When Sb (R-3m) is measured, the volume is 30.20 Å³/atom (diffraction). Within r²SCAN, A7 antimony is found to have an average volume per atom of 31.7 A^3/atom.
Within PBEsol, Ruddlesden–Popper Sr3V2O7 is found to have an average volume per atom of 12.1 A^3/atom.
La2IrRh2Hg (C2/m, #12) was studied in r²SCAN, where its average volume per atom equals 20.1 A^3/atom.
Within PET-OMat-S (machine-learned potential), La2Ni2Ga (Cmmm, #65) is found to have an average volume per atom of 21.7 A^3/atom.
Within HSE06, Cs2Ga2As2O (C2/m) is found to have an average volume per atom of 27.0 A^3/atom.
ordered CaAg2Sn1.5Ge0.5 (Amm2, #38) was studied in r²SCAN, where its average volume per atom equals 23.5 A^3/atom.
As measured, ThS2 (Pnma) has a volume of 22.25 Å³/atom (diffraction). Within SevenNet-l3i5 (machine-learned potential), thorium disulfide (Fm-3m, #225) is found to have an average volume per atom of 25.2 A^3/atom.
AgHg3BiO6 (R-3c) was studied in r²SCAN, where its average volume per atom equals 16.2 A^3/atom.
Within PET-OMat-S (machine-learned potential), Ti8Fe6IrRh (I4/mmm) is found to have an average volume per atom of 13.5 A^3/atom.
Within MEAM (force field), CrCo (Pmma, #51) is found to have an average volume per atom of 11.3 A^3/atom.
Within PBEsol, In4B4P2SbAs5 (I-42m, #121) is found to have an average volume per atom of 20.0 A^3/atom.
Within HSE06, Cu2HfSe2Te (C2/m) is found to have an average volume per atom of 23.5 A^3/atom.
Within HSE06, spinel Sn3N4 (Fd-3m) is found to have an average volume per atom of 13.0 A^3/atom.
PoS2 (Fm-3m) was studied in LDA, where its average volume per atom equals 24.1 A^3/atom.
Within r2SCAN+SOC, NbPt3Al2 (P4/mmm) is found to have an average volume per atom of 14.9 A^3/atom.
Within OFR2, NbMoC2 (P-62m, #189) is found to have an average volume per atom of 10.9 A^3/atom.
Within MACE-MPA-0 (machine-learned potential), ordered CdSe0.25S0.25Te0.5 (Pm, #6) is found to have an average volume per atom of 32.4 A^3/atom.
ordered Sr0.5Ca0.5AuIn (C2/m, #12) was studied in PBEsol, where its average volume per atom equals 24.8 A^3/atom.
Nb2RuIr3 (P2/m, #10) was studied in r²SCAN, where its average volume per atom equals 15.1 A^3/atom.
LaY2Ga2 (Fmmm, #69) was studied in PBEsol, where its average volume per atom equals 26.3 A^3/atom.
Ti2Pd3Ag (P4/mmm, #123) was studied in MACE-MPA-0 (machine-learned potential), where its average volume per atom equals 16.2 A^3/atom.
Within BEEF-vdW, CsRu2As2 (I4/mmm, #139) is found to have an average volume per atom of 25.3 A^3/atom.
Within PBEsol, YSc8 (I4/mmm, #139) is found to have an average volume per atom of 24.3 A^3/atom.
Within r2SCAN+SOC, Ti2Ir2SiGe (P-6m2) is found to have an average volume per atom of 14.6 A^3/atom.